Calculated properties

When full-Heusler MnCu2In(110) (8.6 Å film) is calculated with HSE, the total magnetic moment per atom is 1.11 μ_B/atom.
When the point defect Sc_{Hf} in SrHfPt (P4/nmm) (1 in 8) is calculated with r²SCAN, the a-axis length is 4.681 Å, the unit-cell edge length c is 7.429 Å, the ⟨d⟩ from the doped site to its 4 NNs is 2.721 Å and the relative change in volume per atom is -0.051 %.
When the point defect Se_{N} (site 1 of 3) in BaHfWN4 (P2_1/m) (1 in 16) is calculated with DD-RSH-CAM, the calculated electronic gap between occupied and empty levels is 1.590 eV, the net spin magnetic moment per cell is 1 μ_B and the largest local magnetic moment (spin contribution) is 0.510 μ_B.
When MgHg2ZnSe4 (I-42m) is calculated with PET-OMat-S (machine-learned potential), the Debye temperature from elastic constants is 186.6 K.
We ran GGA-PBEsol on Y2GaSi2 (Immm) and found that its ΔE_f is -0.79 eV per atom.
We ran r²SCAN+D3(BJ) on K5AuO2Te (P4/mmm) and found that its calculated largest E_g near the Fermi energy is 1.542 eV and its calculated electronic gap between occupied and empty levels is 1.542 eV.
When CaCuBi(10-10) (P-62m) (6.2 Å film) is calculated with GGA-PBEsol (remark: doubtful), the work function Φ is 2.85 eV.
When the (11-20) surface of Ti2GeN (R-3m) (9.0 Å film) is calculated with r²SCAN, the γ_surf is 1.84 J/m2.
We ran HSE03 on UCoP2 (P4/nmm) and found that its calculated band-gap energy is 0.00 eV.
We ran r²SCAN on tungsten digermanide(100) (Pnma) (9.5 Å film) and found that its mean density of states in a window of roughly ±0.2 eV centred on E_F is 0.629 states/eV per atom.
When the point defect La_{Hf} in dihafnium sulfide (P6_3/mmc) (1 in 16) is calculated with GGA-PBEsol, the mean density of states in a window of roughly ±0.4 eV centred on E_F is 0.496 states/eV per atom.
When a neutral H interstitial in LaZnSi (I41md) (30-atom cell, from the pure elements) is calculated with PET-OMat-S (machine-learned potential), the E_f is -0.73 eV.
We ran HSE on Tl4CdHgSi2Te8 (P-42m) and found that its mixing energy relative to Tl2HgSiTe4 and Tl2CdSiTe4 in the I-42m structure is 0.046 meV/atom.
We ran HSE on W2Mo8Cr(100) (C2/m) (7.6 Å film) and found that its mean density of states in a window of roughly ±0.2 eV centred on E_F is 0.638 states/eV per atom.
We ran HSE on SrCa8Pd6(11-20) (R-3) (8.6 Å film) and found that its mean density of states in a window of roughly ±0.2 eV centred on E_F is 0.241 states/eV per atom.
When the neutral point defect Y_{i} in YPd3Au4 (C2/m) (32-atom cell, from the pure elements) is calculated with r²SCAN+SOC (remark: doubtful: it includes the strain energy of another functional's geometry), the E_f is -1.49 eV.
We ran PBEsol+D3(BJ) on the neutral point defect Ba_{Cd} in Ba2CdH6 (I4/mmm) (36-atom cell, from the pure elements) (remark: doubtful: it includes the strain energy of another functional's geometry) and found that its E_f is 0.48 eV.
When the point defect W_{Fe} in full-Heusler Co2FeSi (1 in 8) is calculated with r²SCAN, the a-axis length is 5.630 Å, the ⟨d⟩ from the doped site to its 8 NNs is 2.490 Å and the relative change in volume per atom is 1.760 %.
When Cd2Zn2Se3Te (C2) is calculated with HSE, the calculated largest E_g near the Fermi energy is 1.769 eV and the calculated electronic gap between occupied and empty levels is 1.769 eV.
When PtSe2 (R-3m) is calculated with rVV10, the V/N is 22.6 Å³/atom. Experiment gives PtSe2 (P-3m1) a volume of 20.18 Å³/atom (diffraction).
We ran PBEsol+D3(BJ) on the point defect Ge_{In} (next to 4 As) in ordered InP0.5As0.5 (Pmn2_1) (1 in 16) (remark: doubtful: it includes the strain energy of another functional's geometry) and found that its substitution energy is 0.79 eV.
When Pu2Pt(001) (Pnma) (4.6 Å film) is calculated with PBEsol+SOC, the γ_surf is 1.15 J/m2.
We ran r²SCAN+rVV10 on Mn3Cu4Ge2(10-10) (P-62m) (17.9 Å film) and found that its mean density of states in a window of roughly ±0.2 eV centred on E_F is 0.354 states/eV per atom, its near-E_F spin polarization is -7.47 % and its largest local magnetic moment (spin contribution) is 4.053 μ_B.
When the neutral point defect Pd_{Si} (next to 4 Ni, 4 Pd and 1 Pt) in PtPdNi2Si2 (P4mm) (24-atom cell) is calculated with r²SCAN, the mean density of states in a window of roughly ±0.4 eV centred on E_F is 0.475 states/eV per atom.
When Zn3S2Se(10-10) (P31m) (11.5 Å film) is calculated with HSE, the VBM depth below vacuum is 6.65 eV.
We ran r²SCAN on Zn6S5Se (P31m) and found that its V/N is 20.1 Å³/atom.
When GdBiO4 (P21/c) is calculated with GGA-PBEsol, the V/N is 13.6 Å³/atom.
When SrBi2O6(10-11) (P6_3/mcm) (6.6 Å film) is calculated with GGA-PBEsol, the γ_surf is 1.03 J/m2.
When BaI4 (P-1) is calculated with r²SCAN (remark: doubtful), the harmonic average of the effective mass of holes over crystal directions is 1.309 mₑ.
When SrCu2Sn(11-20) (P6_3/mmc) (8.8 Å film) is calculated with GGA-PBEsol, the mean nearest-neighbor separation is 2.689 Å, the slab thickness between the outermost nuclei is 6.883 Å and the closest atom–atom distance is 2.541 Å.
We ran GGA-PBEsol on Pb4SeTeS2 (Cmmm) and found that its bulk modulus B_0 is 54 GPa.
When LaPdP(11-20) (P6_3/mmc) (8.5 Å film) is calculated with GGA-PBEsol (remark: doubtful), the work function Φ is 3.33 eV.